BiCrF6 (R-3, rhombohedral), neutral Li interstitial, 32-atom simulation cell by r²SCAN+rVV10 → net spin moment of the cell 13 μB, largest spin moment on one atom 2.791 μB
Sc3IrGa2Al3 (10-10) surface (P-62m, hexagonal), 17.2 Å thin film by PET-OMat-S (machine-learned potential) → surface energy 1.5 J/m²
CaTi2O4-type magnesium chromite by B3LYP (remark: not the ground state) → computed widest gap near the Fermi level 3.424 eV, computed gap between filled and empty levels 3.424 eV, largest spin moment on one atom 2.585 μB [lab value: MgCr2O4 (Fd-3m): optical gap = 1.95 eV (nanostructure, diffuse reflectance); MgCr2O4 (phase not stated): ordered moment = 2.63 μB (for Cr, 4.2 K)]
MgGa2SiN4 (I-42m, tetragonal) by RS-DDH → computed widest gap near the Fermi level 4.598 eV, computed gap between filled and empty levels 4.598 eV
VZn7 (Fm-3m, cubic), substitutional Cr on the vanadium site, substituted fraction x = 1/4 by DFT-PBEsol (remark: doubtful) → substitution energy 0.3 eV
CsUAuTe3 (110) surface (Cmcm, orthorhombic), 12.5 Å thin film by DFT (LDA) (remark: doubtful: it includes the strain energy of another functional's geometry) → surface energy 0.5 J/m²
SrRhGeSi2 (I4mm), neutral Rh vacancy, 25-atom cell by HSE12 → density of states within about 0.4 eV of the Fermi level 0.293 states/eV per atom
NbSi (001) surface (P213, cubic), 7.5 Å thin film by DFT-PBEsol → density of states within about 0.2 eV of the Fermi level 0.589 states/eV per atom
Co8Ge5Si3 (R3, rhombohedral) by optPBE-vdW → density of states within about 0.4 eV of the Fermi level 0.552 states/eV per atom
LaPdP (11-20) surface (P63/mmc, hexagonal), 6.3 Å thin film by r²SCAN+SOC → ionization potential 3.5 eV
TiSn3S3Se5 (Pm), sheet, 1 layer by r²SCAN+rVV10 (remark: doubtful) → electron affinity 5.9 eV
Hf2ZrNi4Si4 (Immm) by vdW-DF2 → density of states within about 0.4 eV of the Fermi level 0.427 states/eV per atom
MgV2HfO6 (R3, rhombohedral), substitutional Ta on the Hf site, substituted fraction x = 1/4 by DFT-PBEsol → substitution energy 2.1 eV
Ca2AsH (Cmcm, orthorhombic), neutral Ca vacancy (8-fold site), 32-atom cell, μi = μi(pure element) by GAM (remark: doubtful: it includes the strain energy of another functional's geometry) → defect formation energy 2.7 eV
Hf2Zr2S7Se (Cm, monoclinic), freestanding sheet, layer count 2 by r²SCAN+D3(BJ) → mean distance to the nearest neighbour 2.550 Å, height between the outermost atoms 9.019 Å, mean spacing of the layers 5.936 Å
Cd3HgMg4S2Se6 (Cm, monoclinic) by hybrid DFT (HSE06) → volume 27 Å³ per atom
Mo6Ni7 (R-3m, rhombohedral) by DFT-PBEsol → density of states within about 0.4 eV of the Fermi level 1.183 states/eV per atom
SrMgPd2 (10-10) surface (R-3m, rhombohedral), 7.8 Å thin film by BEEF-vdW → work function 3.4 eV
Nb4Mo3Cr (110) surface (P4/mmm, tetragonal), 6.7 Å thin film by SOGGA (remark: doubtful: it includes the strain energy of another functional's geometry) → surface energy 3.0 J/m²
CdZn4Se4Te (R3m), (11-20) surface, 8.2 Å film by SOGGA → electron affinity 3.9 eV
ZrTiNi2InSb (Fdd2, orthorhombic) by hybrid DFT (HSE06) (remark: doubtful) → mean electron mass 0.42 electron masses
Co2Al (Cmmm, orthorhombic) by DFT-PBEsol → lowest optical phonon at the zone centre (negative if imaginary) 94.58 cm⁻¹
CuCo2Te4 (I41/amd, tetragonal), neutral Te on the Cu site, 28-atom cell, μi = μi(pure element) by hybrid DFT (HSE06) (remark: doubtful: it includes the strain energy of another functional's geometry) → defect formation energy 2.8 eV
HfCo2B2 (I4/mmm, tetragonal) by DFT-PBEsol → density of states within about 0.4 eV of the Fermi level 0.465 states/eV per atom